Simulation summary

GGA-PBE gives the (11-20) surface of hexagonal molybdenum phosphide (thickness t = 6.5 Å) a vacuum work function of 4.57 eV.

GGA-PBE gives Al3PAs2 in I-4m2 an elastic tensor component C13 of 52.86 GPa, an elastic tensor component C33 of 110.1 GPa, an elastic tensor component C44 of 53.96 GPa, a Hill-averaged Poisson ratio of 0.256, a Vickers hardness HV from an empirical formula of 6.367 GPa and a polycrystalline longitudinal elastic wave velocity vl of 6.332 km/s.

rev-vdW-DF2 predicts that a two-dimensional (2D) nanosheet of MnOF in No. 62 (2-layer stack) has a DOS near EF (about ±0.2 eV) of 0.236 states/eV per atom, a spin polarization around the Fermi energy of 100 % and a maximum atom-resolved spin moment of 3.711 μB.

GGA-PBE gives HfTiB4 in No. 71 a computed bandgap of 0.00 eV.

GGA-PBE predicts that the (11-20) surface of Ge5Si in No. 156 (hydrogen-terminated film, 4.0 Å thick) has a distance between the slab's top and bottom atomic planes, not counting H of 1.976 Å and a shortest distance between non-H atoms of 2.405 Å.

PET-MAD-S 1.6 (machine-learned potential) gives palladium diselenide in No. 205 a mean atomic volume of 20.5 Å^3/atom. In experiments on PdSe2 (Pbca), the volume is 21.20 Å³/atom (diffraction).

GGA-PBE predicts that the (100) surface of PtNiGeSi in No. 31 (thickness t = 5.3 Å) has an average nearest-neighbour interatomic distance of 2.342 Å, a film thickness measured between the outermost atomic centers of 3.613 Å and a shortest interatomic contact of 2.253 Å.

r²SCAN predicts that P_O in α-ferric oxide (x_P = 16.7%) has a spin polarization around the Fermi energy of -55.03 %, a net spin magnetisation per cell of 9.036 μB and a maximum atom-resolved spin moment of 3.434 μB.

MACE-MPA-0 (machine-learned potential) gives the (001) surface of CrB in Cmcm (7.3 Å film) an E_surf of 3.59 J/m2.

GGA-PBEsol predicts that the (0001) surface of tistarite (titanium(III) oxide) (thickness t = 9.3 Å) has an E_surf of 1.84 J/m2.

PBE0@PBE predicts that the (110) surface of zinc-blende aluminum phosphide in No. 216 (thickness t = 5.8 Å) has a CBM depth below vacuum of 4.67 eV.

GGA-PBE predicts that Hf2NbWO8 in No. 1 has a density ρ of 9.377 g/cm3, an average nearest-neighbour interatomic distance of 2.069 Å, a lattice parameter a of 5.096 Å, a b of 5.113 Å, a cell length c of 5.293 Å and an average distance from W to its 7 nearest neighbors of 2.099 Å.

PBE+D3(BJ) gives I substituting for S in Janus PtSSe in P3m1 (1 in 9) a substitutional energy of 1.00 eV.

PBE+D3(BJ) gives a two-dimensional (2D) nanosheet of 4Hb-tantalum diselenide (2-layer stack) (remark: doubtful) a vacuum work function of 5.39 eV.

AM05 gives the (10-10) surface of bromellite (beryllium oxide) (thickness t = 9.3 Å) an ionization potential (IP) of 7.45 eV.

MACE-MPA-0 (machine-learned potential) predicts that GdYN2 in P4/mmm has a ΔHf of -1.69 eV per atom.

DFT-LDA gives MnFeO3 in No. 161 (remark: not the ground state) a computed bandgap of 0.00 eV.

GGA-PBE predicts that L12 Fe3Ni in Pm-3m (remark: doubtful: it includes the strain energy of another functional's geometry) has a ΔH_mix from the Fm-3m end members Fe and Ni of -48.83 meV atom⁻¹.

DFT-LDA predicts that a sheet of BiSbTe3 in P21/m (1 layer) has a cleavage energy of 0.29 J/m2.

GGA-PBEsol predicts that a two-dimensional (2D) nanosheet of BiSb3Se2S2Te2 has an ionization potential (IP) of 5.80 eV.

r²SCAN predicts that I_S (next to 2 Cd and 2 Zn) in Cd2ZnS3 in No. 44 (site fraction 1/15) has a lattice parameter a of 4.091 Å, a b of 12.26 Å, a cell length c of 5.815 Å, an average bond length at the dopant site (4 nearest neighbors) of 2.934 Å and an atomic volume change ΔΩ/Ω0 of 4.398 %.

LDA+U gives the (10-10) surface of wurtzite ZnO in P63mc (11.2 Å film) (remark: doubtful: it includes the strain energy of another functional's geometry) an E_surf of 1.16 J/m2.

GGA-PBEsol gives a (001) film of TiSi2 (about 8 Å thick, with V for the outermost Ti) a vacuum work function of 4.13 eV.

r²SCAN predicts that Hf_Sc in Sc4Ir7Si6 in No. 229 (site fraction 1/8) has a substitutional energy of 0.17 eV.